DFT results

Within GGA-PBEsol, Zn4TaPN6 (Cm) is found to have an atomic volume of 11 Å3/atom.
Within HSE06, MoTa2W3 (P2/m) is found to have an atomic volume of 16 Å3/atom.
Within MACE-MPA-0 (machine-learned potential), Mn5Rh (P-62m) is found to have an atomic volume of 12 Å3/atom.
Within N12, Fe2AgAl3 (P4/mmm) is found to have an atomic volume of 13 Å3/atom.
HgS (P4_2/mnm, No. 136) was studied in vdW-DF3-opt2, where its atomic volume equals 28 Å3/atom. Measurements on HgS (F-43m) find a volume of 25.05 Å³/atom (diffraction).
TeSe2 (C2, No. 5) (uniaxial [010] strain of +1.6%) was studied in rVV10 (remark: doubtful: it relaxed to a cell whose proportions differ from the given one's by over 8%), where its atomic volume equals 29 Å3/atom.
Within GGA-PBEsol, Al4PAs2Sb (P-42m, No. 111) is found to have an atomic volume of 24 Å3/atom.
Ruddlesden-Popper Ba2ZrO4 (I4/mmm) (+2% uniaxial strain along [100]) was studied in r²SCAN, where its atomic volume equals 17 Å3/atom. Measurements on unstrained Ba2ZrO4 (I4/mmm) find a volume of 17.16 Å³/atom (diffraction).